How well do first-principles methods describe BaTi5O11 (P21/c)?

Density: calculated: r2SCAN 4.55 g/cm³; HSE06 4.58 g/cm³; r²SCAN+U 4.53 g/cm³; r²SCAN+rVV10 4.6 g/cm³; r²SCANh 4.59 g/cm³ | lab: 4.58 g/cm³ (monoclinic, calculated from crystal data)
Volume: calculated: RPBE 12.62 Å³/atom; r²SCAN+D3 11.73 Å³/atom; PBE0 11.78 Å³/atom; PBE 12.17 Å³/atom; HSEsol 11.5 Å³/atom; BLYP 12.62 Å³/atom; r2SCAN 11.86 Å³/atom; LDA 11.34 Å³/atom; HSE06 11.79 Å³/atom; HSE06+D3 11.46 Å³/atom; PBEsol 11.69 Å³/atom; r²SCAN+rVV10 11.73 Å³/atom; r²SCAN+D4 11.77 Å³/atom; revPBE 12.49 Å³/atom | lab: 11.77 Å³/atom (diffraction)
Static dielectric constant: calculated: r2SCAN 49.3; HSE06 49.7; PBE+D3 55.8; B3LYP 60.3; PBE0 49.7; revPBE 82.9; revPBE+D3 55.9; r²SCANh 46.4; HSE06+D3 40; LDA 43.7; BLYP 69.2; r²SCAN0 41.1; PBE 68; PBEsol 51.4 | lab: 42 (monoclinic, ceramic, microwave frequency)